Calculated properties

* Ta6NiPt3 (space group Amm2), +1.5% biaxial strain in the (100) plane: HSE12s volume 16.8 Å³/atom
* Sr₂MnTeO₆ (space group Fm3̄m): GGA-PBEsol (remark: not the ground state) volume 12.8 Å³/atom
* HfTi2O6 (space group Cm): MACE-MPA-0 (machine-learned potential) volume 12.1 Å³/atom
* Sr₂Au (space group Cmce): LDA volume 38.8 Å³/atom
* Lu₂ZnIn (space group I4/mmm): BEEF-vdW volume 23.7 Å³/atom
* Mg₂Zn₃Al (space group R3̄m), -1.6% equibiaxial strain in (0001): GGA-PBEsol volume 16.4 Å³/atom
* HfPdSi (space group Pnma): GGA-PBEsol volume 15.7 Å³/atom; vs lab value: volume 16.05 Å³/atom (diffraction)
* CaMn₂As₂ (space group P3̄m1), +2% equibiaxial strain in (0001): TM (remark: not the ground state) volume 19.2 Å³/atom
* Ti₂NbMo₃N₆ (space group R3): r2SCAN+SOC volume 10.0 Å³/atom
* SiCl₃ (space group R3̄), at a pressure of 8 GPa: rVV10 volume 21.1 Å³/atom
* In₄AlGaP₂Sb₄ (space group P1): PET-OMat-S (machine-learned potential) volume 30.6 Å³/atom
* Y₂NO (space group R3̄m): HSE volume 14.1 Å³/atom
* InGaSe3 (space group Cc): GGA-PBEsol volume 26.5 Å³/atom
* Pt₃Si (space group Pm3̄m): r²SCAN volume 14.6 Å³/atom
* HfTiSb (space group P4/nmm): HSE12s volume 20.0 Å³/atom
* SnBi₂Se₂Te₂ (space group R3m): vdW-DF2 volume 36.3 Å³/atom